Simulation summary

hybrid DFT (HSE06) run on wurtzite magnesium selenide [P6₃mc], +1.5% strain applied along the [11-20] axis finished: computed direct gap Eg,dir = 3.614 eV [measured: unstrained MgSe (zincblende, F-43m): band gap = 4.0 eV]
DD-r²SCANH run on barium selenite (BaSeO₃) [P2₁/m] finished: computed direct gap Eg,dir = 6.609 eV
MN15-L run on double perovskite Ba2ScTaO6 [Fm-3m] finished: computed direct gap Eg,dir = 3.987 eV [measured: band gap = 4.66 eV (powder, diffuse reflectance)]
hybrid DFT (HSE06) run on LiKRbP [P6₃mc] finished: computed direct gap Eg,dir = 0.751 eV, reciprocal of the direction-averaged inverse hole effective mass = 0.941 m_0, isotropic shear modulus μ (Hill approximation) = 5.82 GPa, modulus of elasticity (Hill average) = 14.42 GPa, elastic stiffness coefficient c11 = 32.21 GPa, elastic stiffness coefficient c12 = 15.99 GPa
DFT (r2SCAN) run on Rb4HCl2Br [P2/m], +0.5% uniaxial strain along [100] finished: computed direct gap Eg,dir = 4.165 eV
BEEF-vdW run on Pb₅S₃Se₂ [R-3m], uniaxial [0001] strain of -4.5%, laterally clamped finished: computed direct gap Eg,dir = 0.478 eV
DFT (LDA) run on alpha-tin monosulfide, -1.5% strain applied along the [010] axis (remark: doubtful: it relaxed to a cell whose proportions differ from the given one's by over 8%) finished: computed direct gap Eg,dir = 0.502 eV [measured: unstrained SnS (orthorhombic layered Pmcn, Pnma): smallest direct gap = 1.29 eV (300 K, polarised photoluminescence)]
DFT (PBEsol) run on Cd₂Cs₂SSe₂ [C2/m], +2% biaxial strain parallel to (100) finished: computed direct gap Eg,dir = 1.337 eV
MS2 run on PbLiF₃ [R3m] finished: computed direct gap Eg,dir = 4.180 eV
HSE12s run on CsSnSb [R3m], on the lattice of RbSnSb finished: computed direct gap Eg,dir = 0.650 eV
HSE03 run on Be₃CdSeTe₃ [Amm2] finished: computed direct gap Eg,dir = 2.454 eV, reciprocal of the direction-averaged inverse hole effective mass = 0.315 m_0
hybrid DFT (HSE06) run on AlCsSe₂ [Ama2] finished: computed direct gap Eg,dir = 3.621 eV
hybrid DFT (HSE06) run on PtSr₂Se [P4/mmm] finished: computed direct gap Eg,dir = 1.775 eV
RS-DDH run on SnCu₂Cl₆ [R3], +1.5% biaxial strain parallel to (0001) finished: computed direct gap Eg,dir = 2.606 eV
hybrid DFT (HSE06) run on SiGeN₂O [P1] finished: computed direct gap Eg,dir = 5.399 eV
hybrid DFT (HSE06) run on perovskite potassium zinc fluoride [Pm-3m], +3% biaxial strain parallel to (001) finished: computed direct gap Eg,dir = 7.664 eV
rSCAN run on Al₃AsSb₂ [P3m1] finished: computed direct gap Eg,dir = 0.804 eV
DFT (PBEsol) run on sodium auride (NaAu) [Fm-3m] finished: computed direct gap Eg,dir = 1.472 eV
hybrid DFT (HSE06) run on C54 Al₂Ru, -0.75% strain applied along the [010] axis finished: computed direct gap Eg,dir = 1.745 eV, strain energy = 0.796 meV atom⁻¹, uniaxial normal stress (compression negative) = -2.511 GPa
GW (G0W0@r²SCAN) run on GaIn₃Se₄ [R3m], -1.5% biaxial strain parallel to (0001) finished: computed direct gap Eg,dir = 1.649 eV
CAM-B3LYP run on ZnSnP2 [P-4m2] finished: computed direct gap Eg,dir = 3.841 eV [measured: ZnSnP2 (I-42d): band gap = 1.45 eV (298 K)]
DFT (LDA) run on indium vanadate (InVO₄) [Pnc2], at the lattice parameters of InNbO₄ finished: computed direct gap Eg,dir = 1.998 eV
evGW0@PBEsol run on Mg₄K₂Cs₂SbP₃ [I4mm] finished: computed direct gap Eg,dir = 2.024 eV
r²SCAN+D3(BJ) run on K2Li2Cd2Se3S [C2], on the lattice of Rb2Li2Cd2Se3S finished: computed direct gap Eg,dir = 2.085 eV
hybrid DFT (HSE06) run on GaCdSbS [R3m], -1.6% biaxial strain parallel to (11-20) finished: computed direct gap Eg,dir = 0.895 eV, strain energy = 5.637 meV atom⁻¹, average in-plane stress (σxx + σyy)/2 (tensile > 0) = -1.825 GPa
hybrid DFT (HSE06) run on K₅RbP₂ [P3m1] finished: computed direct gap Eg,dir = 0.851 eV
DFT (r2SCAN) run on AlGa₂InSb₄ [Amm2], -2% biaxial strain parallel to (100) finished: computed direct gap Eg,dir = 0.479 eV
DD-r²SCANH run on NaIn3P2Se2 [P-4m2] finished: computed direct gap Eg,dir = 1.931 eV
hybrid DFT (HSE06) run on AlGaSc₂N₄ [I-4], +2.4% (001) biaxial strain, out-of-plane dimension fixed finished: computed direct gap Eg,dir = 4.168 eV
hybrid DFT (HSE06) run on AgAuCs₄As₂ [C2/m] finished: computed direct gap Eg,dir = 1.584 eV, reciprocal of the direction-averaged inverse hole effective mass = 1.141 m_0
r²SCAN+rVV10 run on boron monoselenide (BSe) [R-3m], -1% biaxial strain parallel to (0001) finished: computed direct gap Eg,dir = 3.365 eV
B3LYP run on MgSrTe₂ [R-3m] finished: computed direct gap Eg,dir = 3.242 eV